First-principles data

vysotskite (palladium(II) sulfide) in P42/m / HSE06 / volume 17.2 Å³/atom [measured: volume = 17.08 Å³/atom (diffraction)]
MgHfV2N4 in P-3m1 / r2SCAN / volume 9.7 Å³/atom
orthorhombic tin(II) selenide in Pnma / r2SCAN / volume 28.1 Å³/atom [measured: SnSe (Fm-3m): volume = 27.27 Å³/atom (diffraction)]
MoRuGe in F-43m / r2SCAN / volume 16.7 Å³/atom
WB3As5 in P63mc / r2SCAN / volume 15.4 Å³/atom
Pt2VO6 in I4/m / r²SCAN+U / volume 13.0 Å³/atom
gadolinium tungstate (Gd2W3O12) in P213 / HSE06 / volume 23.3 Å³/atom
bismuth(III) arsenate (BiAsO4) in I41/amd / r2SCAN / volume 14.2 Å³/atom [measured: BiAsO4 (P21/c): volume = 13.35 Å³/atom (diffraction)]
Pr8YGa in P-3m1 / r2SCAN / volume 35.4 Å³/atom
Ti2TaVC4 in I-4m2 / r2SCAN / volume 10.1 Å³/atom
Rb8In27Sb19 in R3 / r²SCAN+rVV10 / volume 34.5 Å³/atom
titanium dichloride (TiCl2) in P63/mmc, spin polarization neglected / HSE06+D3 / volume 18.0 Å³/atom
CaCoTi2O6 in R3 / r²SCAN+U / volume 11.2 Å³/atom
InW2O6 in Fm-3m / r²SCAN+rVV10 / volume 12.9 Å³/atom
LaAgO2 in R-3m / r²SCANh / volume 19.4 Å³/atom
ScSnS3 in R-3 / r2SCAN / volume 24.8 Å³/atom
CdAl2SiP4 in I-42m / r²SCAN+rVV10 / volume 20.7 Å³/atom
ZnSi7P2 in P-4m2 / HSE06 / volume 19.7 Å³/atom
Sc2ZrNbN4 in P4/mmm / r2SCAN / volume 11.3 Å³/atom
Ru6Ag5Zn2Al2Ge3 in P4/mmm / r2SCAN / volume 14.5 Å³/atom
InGaAsP in I212121 / HSE06 / volume 24.2 Å³/atom
AgNiCoO4 in P2/c / r2SCAN / volume 11.8 Å³/atom
Li3ScMo2Ir6 in Immm / r²SCAN+rVV10 / volume 13.9 Å³/atom
YRh(BO3)2 in R-3 / r2SCAN / volume 10.4 Å³/atom